crystal, symmetry, case, method, remark, result, measured
MoPtS4, P-6m2, -, DFT-LDA, -, average volume per atom 17.6 Å³ per atom, -
Y3Sn6N11, P4bm, -, DFT (PBE), doubtful: it includes the strain energy of another functional's geometry, formation energy per atom -0.08 eV/atom, -
MoN3W2, "Immm, no. 71", -, MACE-MPA-0 (machine-learned potential), -, lowest zone-center optical phonon frequency (negative if imaginary) -116.2 cm-1, -
IrRu, "P4/mmm, no. 123", under +1.5% shear between [001] and [110], MACE-MPA-0 (machine-learned potential), -, strain energy per atom 2.937 meV per atom; σ_shear 4.410 GPa, -
Sn3TlN, Pm-3m, -, PET-OMat-S (machine-learned potential), -, lowest zone-center optical phonon frequency (negative if imaginary) -249.9 cm-1, -
perovskite potassium nickel trifluoride, -, uniaxial [110] strain of +2.4%, PBEsol+U, -, largest atomic spin magnetic moment 1.804 μB, "unstrained KNiF3 (perovskite, Pm-3m): ordered moment = 2.2 μB (for Ni)"
ordered InP0.5Sb0.5, "P-4m2, no. 115", -, DFT (PBEsol), -, lowest zone-center optical phonon frequency (negative if imaginary) 43.12 cm-1, -
TaSbO5, Pm, -, DFT (r2SCAN), -, orientationally averaged effective hole mass (harmonic average) 2.081 m_0, -
K6O7Si2, "P21/c, no. 14", ε_biax = +4.5% in the (100) plane, mBJ, -, calculated smallest valence-to-conduction band gap at the same k-point 6.526 eV, -
SbTe2, -, "freestanding sheet, keeping the CoTe2 lattice", DFT (PBEsol), -, average nearest-neighbor distance 2.922 Å; vertical distance between the top and bottom atoms 4.154 Å; average distance from the Sb site to its 6 nearest neighbors 2.922 Å, -
MoNb, "Cmmm, no. 65", ε_biax = -1.5% in the (100) plane, PET-OMat-S (machine-learned potential), without LO-TO splitting, ω_max(Γ) 247 cm-1, -
C3GeSn, "Cm, no. 8", -, DFT (PBEsol), -, average volume per atom 12.1 Å³ per atom, -
Al2As3GaIn3N3, "Cm, no. 8", -, PET-MAD-S 1.6 (machine-learned potential), without LO-TO splitting, ω_max(Γ) 675 cm-1, -
Co2NiRuSi8, "R3m, no. 160", uniaxial [1-100] strain of -3%, GFN1-xTB (tight binding), -, strain energy per atom 4.199 meV per atom; uniaxial stress σ (positive in tension) -3.070 GPa, -
cubic BaZrO3, Pm-3m, +2% uniaxial strain along [111], HSE06@PBE, -, calculated electronic band gap 4.93 eV, "unstrained BaZrO3 (cubic perovskite, Pm-3m): band gap = 5.33 eV"
Nb8Ni2SnSi, P422, "+2.25% biaxial strain in the (110) plane, other dimensions held", DFT (PBEsol), -, average nearest-neighbor distance 2.586 Å; shortest Sn–X distance (X in the first shell) 2.582 Å; distance from Sn to its farthest first-shell neighbor 2.858 Å, -
NbO6RuSr2, "P4/mbm, no. 127", -, RPBE, -, total magnetic moment per atom 0.12 μ_B/atom, -
hcp copper, "P63/mmc, no. 194", ε_biax = +0.8% in the (0001) plane, PBE+D3(BJ), -, electronic DOS in a window of about ±0.2 eV centered on the Fermi energy 0.322 states/eV per atom; avg. Fermi velocity v_F 9.946 10⁵ m/s; strain energy per atom 1.033 meV per atom, -
copper indium sulfide, -, freestanding sheet, HSEsol, -, ionization energy 6.64 eV, -
HfZr2TiS8, Amm2, -, DFT (PBEsol), -, formation energy per atom -1.43 eV/atom, -
SrHf7, Pmm2, +0.75% biaxial strain in the (001) plane, DFT (PBE), -, average volume per atom 24.5 Å³ per atom, -
CuFeLi2O3, "P42/mnm, no. 136", -, DFT (r2SCAN), -, total magnetic moment per atom 0.59 μ_B/atom, -
BaS2Zr, "R-3m, no. 166", uniaxial [1-100] strain of +0.75%, DFT (PBE), -, electronic DOS in a window of about ±0.2 eV centered on the Fermi energy 0.514 states/eV per atom; avg. Fermi velocity v_F 3.831 10⁵ m/s; strain energy per atom 0.215 meV per atom; uniaxial stress σ (positive in tension) 0.477 GPa, -
MgCd3Zn2O6, Cm, +0.8% biaxial strain in the (001) plane, SevenNet-l3i5 (machine-learned potential), -, average volume per atom 14.6 Å³ per atom, -
KO2Sm, "P63/mmc, no. 194", -, DFT (PBEsol), -, average volume per atom 19.6 Å³ per atom, -
γ-TiAl, P4/mmm, -, DFT-LDA, -, elastic constant C13 98.11 GPa; elastic constant C33 185.7 GPa; elastic constant C44 125.9 GPa, -
CeN, Fm-3m, -, MACE-MPA-0 (machine-learned potential), -, average volume per atom 16.1 Å³ per atom, volume = 15.73 Å³/atom (diffraction)
niobium disulfide, "P-3m1, no. 164", -, PBE+D3(BJ), -, electronic DOS in a window of about ±0.2 eV centered on the Fermi energy 0.534 states/eV per atom; avg. Fermi velocity v_F 4.900 10⁵ m/s; VRH shear modulus G 42.07 GPa; VRH Young's modulus 100.1 GPa; elastic constant C11 177.9 GPa; elastic constant C12 33.49 GPa, -
AlAs6B3Ga2, "Amm2, no. 38", -, PBE+D3(BJ), -, formation energy per atom 0.71 eV/atom, -
hcp ruthenium, "P63/mmc, no. 194", ε_biax = +2.25% in the (0001) plane, optB86b-vdW, -, average volume per atom 13.9 Å³ per atom, unstrained Ru (P63/mmc): volume = 13.57 Å³/atom (diffraction)
BaPbSn2O6, Amm2, -1% biaxial strain in the (001) plane, DFT (PBE), -, average electron effective mass 0.23 m_0, -
B1 lithium hydride, -, -, HSE06@PBE, -, calculated smallest valence-to-conduction band gap at the same k-point 3.970 eV, -